Calculated properties

1. Ru3Rh2Al5 (P4/mmm), +2% biaxial strain in the (100) plane: vdW-DF-cx (remark: doubtful: it includes the strain energy of another functional's geometry) E(ε) − E(0) 9.281 meV per atom
2. ordered Si2.5Ge0.5Sb4 (Pm), +3% uniaxial strain along [100], other dimensions held: MACE-MPA-0 (machine-learned potential) E(ε) − E(0) 2.756 meV per atom, uniaxial stress (tension positive) 0.869 GPa
3. rock salt AgCl (Fm-3m), +2.4% biaxial strain in the (111) plane, other dimensions held: PBE+D3(BJ) calculated minimum direct band gap 2.830 eV; vs experimental value: unstrained AgCl (Fm-3m): smallest direct gap 5.15 eV (single crystal, direct transition at zone centre)
4. TiIn (P4/mmm): PBE formation energy from the elements -0.15 eV per atom
5. ordered Hf0.5Zr0.5Mo2 (F-43m), -3% uniaxial strain along [001]: PBE density of electronic states g(E) within roughly 0.2 eV on either side of the Fermi level 0.553 states/eV per atom, E(ε) − E(0) 8.552 meV per atom, uniaxial stress (tension positive) -4.781 GPa
6. orthorhombic LaInO3 (Pnma): SevenNet-0 (machine-learned potential) volume per atom 14.5 Å^3/atom; vs experimental value: volume 13.97 Å³/atom (295 K, diffraction)
7. LiAgCl2 (R-3m), -3% uniaxial strain along [0001], other dimensions held: PBE+D3(BJ) m_h* (harmonic average over directions) 0.959 m₀, E(ε) − E(0) 3.570 meV per atom, uniaxial stress (tension positive) -2.058 GPa
8. GePbCSn (P3m1): r2SCAN density of electronic states g(E) within roughly 0.2 eV on either side of the Fermi level 0.540 states/eV per atom, mean Fermi velocity ⟨v_F⟩ 6.206 10⁵ m/s
9. TiRh (Pm-3m), on the lattice of FeRh: WC density of electronic states g(E) within roughly 0.2 eV on either side of the Fermi level 1.269 states/eV per atom, mean Fermi velocity ⟨v_F⟩ 3.877 10⁵ m/s, elastic modulus C11 258.9 GPa, elastic modulus C12 340.5 GPa, elastic modulus C44 93.57 GPa
10. RuCoPtAl3 (P4mm): vdW-DF2 total magnetic moment per atom 0.05 μ_B/atom
11. ZnGeN2 (Ima2): PBEsol volume per atom 13.4 Å^3/atom; vs experimental value: ZnGeN2 (Pna21): volume 11.40 Å³/atom (diffraction)
12. KBiHf2O6 (Pmm2), +1.5% uniaxial strain along [010]: SevenNet-0 (machine-learned potential) E(ε) − E(0) 1.665 meV per atom, uniaxial stress (tension positive) 2.428 GPa
13. ordered Cd0.375Zn0.625S (P3m1): HSEsol calculated VBM–CBM gap 2.20 eV
14. VSn2S6 (P-3m1), at 1 GPa: r2SCAN total magnetic moment per atom 0.11 μ_B/atom
15. spinel MgCr2S4: HSE06 calculated VBM–CBM gap 2.29 eV
16. NbAs (I41md): MACE-MPA-0 (machine-learned potential) volume per atom 17.5 Å^3/atom; vs experimental value: volume 17.39 Å³/atom (diffraction)
17. Ta3VS10 (P4mm): PBEsol total magnetic moment per atom 0.06 μ_B/atom
18. SiC (P3m1), at 4.5 GPa: GFN1-xTB (tight binding) calculated VBM–CBM gap 2.22 eV; vs experimental value: SiC (4H, P63mc) at ambient pressure: band gap 3.26 eV (below 5 K)
19. zinc blende Si0.5Ge0.5: PBE isotropic shear modulus μ (Hill approximation) 55.32 GPa, Hill-averaged Young's modulus 133.1 GPa, total energy with respect to the Imm2 structure 11.51 meV per atom
20. CdHg3Br8 (P-42m): PET-OMat-S+D3(BJ) (machine-learned potential) (remark: without LO-TO splitting) highest phonon wavenumber at q = 0 (without LO–TO splitting) 183 cm⁻¹
21. GaLu3O6 (R3): LDA (remark: doubtful) m_h* (harmonic average over directions) 1.134 m₀
22. ordered GaSe0.5S0.5, 2D form: PBEsol (remark: without LO-TO splitting) highest phonon wavenumber at q = 0 (without LO–TO splitting) 339 cm⁻¹
23. Pt6InBi (P4/mmm), +1.5% uniaxial strain along [001]: PBE mean lateral strain ε_lat -0.593 %
24. BaTiTe3 (Pm): PBE formation energy from the elements -0.96 eV per atom